Crystal & Symmetry & Method & Remark & Highest optical phonon frequency at Γ [1/cm] & experimental value \\
\hline
antiperovskite Co$_3$CuN & - & r2SCAN & without LO-TO splitting & 672 & - \\
Tl$_2$CdSnTe$_4$ & I-42m, tetragonal & r2SCAN+rVV10 & without LO-TO splitting & 191 & - \\
Rb$_2$Te$_5$ & C2/m, monoclinic & r2SCAN+rVV10 & without LO-TO splitting & 168 & - \\
rhombohedral lanthanum cobalt oxide & - & r2SCAN+U & without LO-TO splitting & 686 & highest zone-centre phonon = 677 cm⁻¹ (Raman) \\
Ag6MnF12 & R-3 & r2SCAN+U & without LO-TO splitting & 563 & - \\
Er2OS2 & P21/c & r2SCAN & without LO-TO splitting & 538 & - \\
YZnF$_5$ & C2/c, monoclinic & r2SCAN & without LO-TO splitting & 555 & - \\
LiPd & P-6m2, hexagonal & r2SCAN & without LO-TO splitting & 397 & - \\
wolframite-type nickel molybdate & - & PBEsol+U & without LO-TO splitting & 858 & highest zone-centre phonon = 852 cm⁻¹ (polycrystal, 295 K, Raman spectroscopy) \\
Rh$_3$P$_2$ & P-4m2, tetragonal & r2SCAN & has imaginary modes; without LO-TO splitting & 413 & - \\
LiSr$_3$TaO$_6$ & R-3c, rhombohedral & r2SCAN & without LO-TO splitting & 748 & - \\
Ba7Al(BO3)6 & R-3 & r2SCAN & without LO-TO splitting & 1234 & - \\